AgCoSe2 (I-42d) was studied in HSEsol (remark: doubtful), where its V/N equals 23.0 Å^3/atom. Te2SeSO8 (Cm) was studied in HSE06, where its V/N equals 15.8 Å^3/atom. tetragonal Rb2GeF4Br2 (I4/mmm) (+2.25% biaxial strain in the (100) plane) was studied in PET-MAD-S 1.6+D3(BJ) (machine-learned potential), where its V/N equals 25.1 Å^3/atom. beta-gallium oxide (C2/m) (at 10 GPa) was studied in r²SCAN, where its V/N equals 10.1 Å^3/atom. Experiment gives Ga2O3 (C2/m) at ambient pressure a volume of 10.44 Å³/atom (273 K, diffraction). Cs2KAuF6 (Fm-3m) was studied in HSE06, where its V/N equals 20.5 Å^3/atom. Within PET-OMAD-S (machine-learned potential), tetragonal HgZn4Te5 (I-4) is found to have a V/N of 29.2 Å^3/atom. half-Heusler NbRhSn (+0.75% uniaxial strain along [111]) was studied in PBEsol, where its V/N equals 19.2 Å^3/atom. In the lab, unstrained NbRhSn (F-43m) shows a volume of 19.21 Å³/atom (diffraction). orthorhombic WRu2VC4 (Pmm2) was studied in SevenNet-l3i5 (machine-learned potential), where its V/N equals 9.9 Å^3/atom. K2AgSbO4 (I-4) was studied in r2SCAN+SOC, where its V/N equals 18.2 Å^3/atom. Within BEEF-vdW, orthorhombic Ca3Ag2Zn (Cmmm) is found to have a V/N of 26.5 Å^3/atom. Within PET-OMat-S (machine-learned potential), Cu10SnGe (C2/m) (at 3 GPa) is found to have a V/N of 12.7 Å^3/atom. Within HSE06+D3(BJ), Hf2TiSeS5 (P1) is found to have a V/N of 20.4 Å^3/atom. rhombohedral AlB3As4 (R3m) (at 4 GPa) was studied in GFN1-xTB (tight binding), where its V/N equals 14.6 Å^3/atom. rhombohedral InAlO3 (R3m) (+0.5% uniaxial strain along [11-20]) was studied in PET-OMAD-S (machine-learned potential), where its V/N equals 10.9 Å^3/atom. tetragonal NaLiPbGeS4 (I-4) was studied in HSE06, where its V/N equals 22.1 Å^3/atom. Within MEAM (force field), Co2MnFe (P4/mmm) is found to have a V/N of 11.5 Å^3/atom.